First-principles data

Q: What does rev-vdW-DF2 give for GeF4 in C2/c?
A: The theoretical E_g (direct) is 5.358 eV.

Q: What does GW (G0W0 from r2SCAN) give for C6Cl4O2 in P21/c (-1.5% biaxial strain in the (001) plane)?
A: The theoretical E_g (direct) is 4.198 eV.

Q: What does hybrid DFT (HSE06) give for orthorhombic Ba₃Ni₄O₈Sr in Imm2, no. 44 (+0.5% uniaxial deformation along [001])?
A: The theoretical E_g (direct) is 2.907 eV.

Task: estimate the rev-vdW-DF2 result for La2GeI2 in R-3m (at 6 GPa) (remark: doubtful: the gap is so narrow that the bands may be crossed or inverted).
Answer: theoretical E_g (direct) 0.060 eV

Q: What does HSE06@PBE give for Tl3AsSe3 in R3m (+0.75% uniaxial strain along [1-100])?
A: The theoretical E_g (direct) is 0.745 eV.
In the lab, unstrained Tl3AsSe3 (R3m) shows a band gap of 1.3 eV.

Task: estimate the DFT (LDA) result for β-gallium selenide (-1% uniaxial deformation along [0001]).
Answer: theoretical E_g (direct) 0.739 eV
As measured, unstrained GaSe (P63/mmc) has a smallest direct gap of 1.97 eV (powder, diffuse reflectance).

Q: What does r2SCAN+D3(BJ) give for triclinic C₉H₇P₃ in P-1, no. 2 ((001)-plane biaxial strain: +2%)?
A: The theoretical E_g (direct) is 1.328 eV.

Task: estimate the HSE06@PBE result for orthorhombic LaLuMgO₄ in Aem2, no. 39.
Answer: theoretical E_g (direct) 5.888 eV

Task: estimate the B3LYP result for Hg3Zn3Se4Te2 in P3m1 (+3% biaxial strain in the (0001) plane) (remark: doubtful: the k-mesh, or the interpolation on it, may be too coarse).
Answer: theoretical E_g (direct) 0.403 eV

Task: estimate the GW (G0W0 from r2SCAN) result for orthorhombic copper selenophosphate in Pmn2₁, no. 31 (+3% uniaxial deformation along [100]) (remark: doubtful: the result may owe much to the strain of another method's geometry).
Answer: theoretical E_g (direct) 0.581 eV
In the lab, unstrained Cu3PSe4 (Pmn21) shows a band gap of 1.35 eV (optical band gap).

Q: What does hybrid DFT (HSE06) give for In5Br4I in C2/m (+2.4% shear strain between [001] and [010])?
A: The theoretical E_g (direct) is 1.780 eV.

Q: What does HSE06@PBE give for trigonal cesium hexafluoroplatinate(IV) in P-3m1, no. 164?
A: The theoretical E_g (direct) is 4.858 eV.

Task: estimate the DFT (PBEsol) result for orthorhombic Se₃Sn₂Sr in Immm, no. 71 (+2.4% uniaxial deformation along [010]).
Answer: theoretical E_g (direct) 0.685 eV

Task: estimate the GW (G0W0 from HSE06) result for tetragonal lithium barium orthosilicate in I-42m, no. 121 ((100)-plane biaxial strain: +2%).
Answer: theoretical E_g (direct) 7.414 eV and median ħω of optical transitions 13.78 eV

Q: What does hybrid DFT (HSE06) give for Cu2SiSe3 in Cc (+2.25% biaxial strain in the (010) plane, other dimensions held)?
A: The theoretical E_g (direct) is 1.247 eV.

Task: estimate the r2SCANh result for trigonal B₂Ga₅N₈Sc in P3m1, no. 156.
Answer: theoretical E_g (direct) 3.380 eV